(010) LiCoF4 surface (P21/c), 4.8 Å thick film / MACE-MPA-0 (machine-learned potential) (remark: not the ground state) / surface energy: 0.30 J/m²
ordered Ge2.5Si0.5N4 (I-4), neutral interstitial N (N(i)), 28 atoms per supercell, pure elements as reference / PET-OMat-S+D3(BJ) (machine-learned potential) / defect formation energy: 3.79 eV
ZrTe5 (Cmcm), Zr-site W (WZr), substituted fraction x = 1/6 / rev-vdW-DF2 / lattice constant a: 3.950 Å / lattice constant b: 14.55 Å / lattice constant c: 13.77 Å / mean distance from the doped site to its 8 nearest neighbours: 2.857 Å / change in volume per atom: -1.369 %
B2 AuMg, neutral Mg-on-Au antisite (MgAu), 32-atom cell, Au-rich growth conditions / DFT-PBE (remark: doubtful) / defect formation energy: 2.16 eV
SnPb3S4 (Pm-3m) / PET-OMAD-S (machine-learned potential) / volume: 25.2 Å³ per atom
Sc2Ge2Te5 (P-3m1), Ge-site Al (AlGe), substituted fraction x = 1/8 / rVV10 (remark: doubtful: the moment doesn't fit the electron count, so bands are partly filled on this k-mesh) / net spin moment of the cell: 0.553 μB / largest spin moment on one atom: 0.096 μB
Li3Ga2AlS6 (C2/m) / DFT-PBEsol / mean distance from S to its 6 nearest neighbours: 2.522 Å
(010) PtGe2 surface (Pnnm), 6.2 Å thick film / PET-OMAD-S (machine-learned potential) / surface energy: 1.22 J/m²
In6Se5S (Cm), sheet, thickness of 2 layers / PBE+D3(BJ) / hole mass (harmonic mean over directions): 2.608 m_e
Ge3Si13 (Cm), neutral H interstitial, 32-atom cell / DFT-PBE / calculated widest gap near the Fermi level: 0.389 eV / calculated gap between filled and empty levels: 0.000 eV
Ta2Nb4C3 (C2/m) / DFT (LDA) / volume: 13.5 Å³ per atom
Mo6C5 (C2/m) / DFT-PBE / volume: 11.4 Å³ per atom
FePd (R-3m), Fe-site Co (CoFe), substituted fraction x = 1/16 / DFT-PBE / lattice constant a: 2.714 Å / lattice constant c: 13.04 Å / mean distance from the doped site to its 12 nearest neighbours: 2.685 Å / change in volume per atom: -0.230 %
NaAgO (F-43m), (110) surface, 6.0 Å film / PBE+D3(BJ) / ionization potential: 3.96 eV
(100) HfCoNiSi2 surface (I-4m2), 5.6 Å thick film / DFT-PBE / net moment: 0.07 μB per atom
Mo6IrNi (Pm-3) / DFT-r2SCAN / density of states within about 0.4 eV of the Fermi level: 1.091 states/eV per atom
Hf2ZrMoPb2 (C2/m), neutral Pb-on-Hf antisite, 36-atom cell / PW91 / density of states within about 0.4 eV of the Fermi level: 0.625 states/eV per atom
alpha-cristobalite SiO2 / DFT-PBEsol / lattice constant a: 5.031 Å / lattice constant c: 7.015 Å / density: 2.247 g/cm³ / mean distance to the nearest neighbour: 1.619 Å / shortest distance between two atoms: 1.619 Å [lab value: a = 4.973, c = 6.927 Å (low cristobalite, from used silica brick, X-ray diffraction), density 2.3 g/cm³ (cristobalite, listed as specific gravity)]
Ni3Cu2Al5 (P4/mmm), (110) surface, 6.2 Å film / DFT-r2SCAN / density of states within about 0.2 eV of the Fermi level: 0.441 states/eV per atom
α-Ta2C (P-3m1) / DFT-PBEsol / density of states within about 0.2 eV of the Fermi level: 0.232 states/eV per atom / mean Fermi velocity: 4.435 10⁵ m/s
(100) LaCuOSe surface (P4/nmm), 8.0 Å thick film / DFT-r2SCAN / electron affinity: 1.88 eV
CoNb2O6 (C2/m) / DFT-PBE / largest spin moment on one atom: 2.711 μB
(11-20) wurtzite HgS surface (P63mc), 4.2 Å thick film / DFT-PBEsol / calculated band gap: 1.50 eV [lab value: bulk HgS (P3221): band gap 2.0 eV]
CoPdSi2 (P21), (100) surface, 4.6 Å film / DFT-PBE / surface energy: 0.93 J/m²